First-principles data

compound & space group & case & method & remark & theoretical band gap [eV] & lab value \\
\hline
YB4 & P4/mbm & (100) surface, 7.0 Å film & GGA-PBE & - & 0.00 & bulk YB4 (tetragonal, P4/mbm): band gap 0 eV (a metal, no gap) \\
wurtzite CdTe & P63mc & (10-10) surface, 12.1 Å film & GGA-PBE & - & 1.21 & CdTe (wurtzite, P63mc): band gap 1.53 eV (nanostructure, micro-photoluminescence) \\
WMo & P4/mmm & - & GGA-PBE & - & 0.00 & - \\
CoNi2Si6 & Immm & (100) surface, 3.8 Å film & r²SCAN & - & 0.00 & - \\
BeZn$_{2}$S$_{2}$Te & Imm2 & (010) face, t$_{film}$ = 5.9 Å & PBE+D3(BJ) & - & 0.92 & - \\
NaCl-type sodium iodide & - & (110) face, t$_{film}$ = 6.8 Å & GGA-PBEsol & - & 2.97 & bulk NaI (Fm-3m): band gap 5.9 eV (at an uncertain temperature) \\
HfO2 & P-3m1 & sheet, 1 layer & r²SCAN & - & 5.42 & bulk HfO2 (P21/c): band gap 5.9 eV \\
HCdOCl & P6$_{3}$mc & (11$\bar{2}$0) face, t$_{film}$ = 7.3 Å & r²SCAN+rVV10 & - & 3.56 & - \\
Ni$_{3}$Sn & Pmmn & (100) face, t$_{film}$ = 6.4 Å & r²SCAN & - & 0.00 & bulk Ni3Sn (P63/mmc): band gap 0 eV (a metal, no gap) \\
ScAlN2 & P4/mmm & - & DFT-LDA & - & 0.51 & - \\
ordered Rb0.25K0.75Bi2 & P-4m2 & - & GGA-PBEsol & - & 0.00 & - \\
Li2ZnSi3 & P3m1 & (11-20) surface, 8.1 Å film & rSCAN & - & 0.00 & - \\
BaCaHf$_{2}$O$_{6}$ & I$\bar{4}$2m & - & HSE06+D3(BJ) & - & 5.75 & - \\
LaC$_{2}$ (lanthanum carbide) & - & (001)-oriented film, thickness ~13 Å, B replacing the outermost C atoms & PBE+D3(BJ) & - & 0.00 & - \\
SnO2 & P63mc & sheet, 5 layers & HSE06@PBE & - & 3.41 & SnO2 (phase not stated): band gap 3.5 eV (approximate value, undoped n-type) \\
In$_{3}$GaN$_{4}$ & Cm & (010) face, t$_{film}$ = 6.9 Å & GGA-PBEsol & - & 0.67 & - \\
tetragonal silver gallium disulfide & - & (110) face, t$_{film}$ = 6.1 Å & PBE+D3 & - & 2.00 & bulk AgGaS2 (I-42d): band gap 2.62 eV (298 K) \\
In$_{3}$P$_{2}$Sb & C222$_{1}$ & - & PBE+D3(BJ) & doubtful: so small a gap may close between the k-points & 0.09 & - \\
β-quartz silicon(IV) oxide & - & - & r²SCAN+rVV10 & - & 6.01 & SiO2 (quartz, P3121): band gap 9.0 eV (approximate) \\
Mg$_{3}$ZnO$_{4}$ & R$\bar{3}$m & (11$\bar{2}$0) face, t$_{film}$ = 7.5 Å & HSE & - & 2.81 & - \\
GaAl$_{2}$P$_{2}$As & Imm2 & (010) face, t$_{film}$ = 5.9 Å & HSE06@PBE & - & 0.96 & - \\
orthorhombic perovskite strontium zirconium trioxide & Pnma & (100) face, t$_{film}$ = 8.8 Å & HSE & - & 5.03 & - \\
KYS$_{2}$ & R$\bar{3}$m & - & HSE06@PBE & - & 3.44 & KYS2 (R-3m): band gap 4.01 eV (doped, band edge in photoluminescence excitation) \\
beta-gallium sesquioxide & - & (100) face, t$_{film}$ = 6.0 Å & GGA-PBE & - & 2.27 & bulk Ga2O3 (β, C2/m): optical gap 4.7 eV (single crystal, (100) face, UV transmission) \\
sulvanite-type copper tantalum selenide & P$\bar{4}$3m & - & rev-vdW-DF2 & - & 1.61 & band gap 2.35 eV \\
LiInTe2 & P3m1 & - & HSE & - & 0.60 & LiInTe2 (chalcopyrite, I-42d): band gap 1.46 eV \\
TiPtSe$_{2}$Te$_{2}$ & - & 2D sheet & HSE & - & 0.72 & - \\
Si3N4 & - & (0001) film, about 7 Å thick & HSE06@PBE & - & 3.30 & - \\
Al$_{3}$BP$_{4}$ & Cm & (010) face, t$_{film}$ = 3.7 Å & PBE+D3(BJ) & - & 1.76 & - \\
tetradymite-type Bi2Te2Se & R-3m & sheet, 2 layers & HSEsol & - & 0.93 & bulk Bi2Te2Se (kawazulite, rhombohedral tetradymite-type, R-3m): band gap 0.28 eV (295 K, infrared transmission) \\
LiBiO$_{3}$ (lithium bismuthate) & R$\bar{3}$c & (11$\bar{2}$0) face, t$_{film}$ = 10.9 Å & HSE06@PBE & - & 1.09 & bulk LiBiO3 (Pccn): optical gap 1.8 eV (diffuse reflectance) \\
beta-trigermanium tetranitride & P6$_{3}$/m & (0001) face, t$_{film}$ = 4.6 Å & PBE0@PBE & - & 2.35 & - \\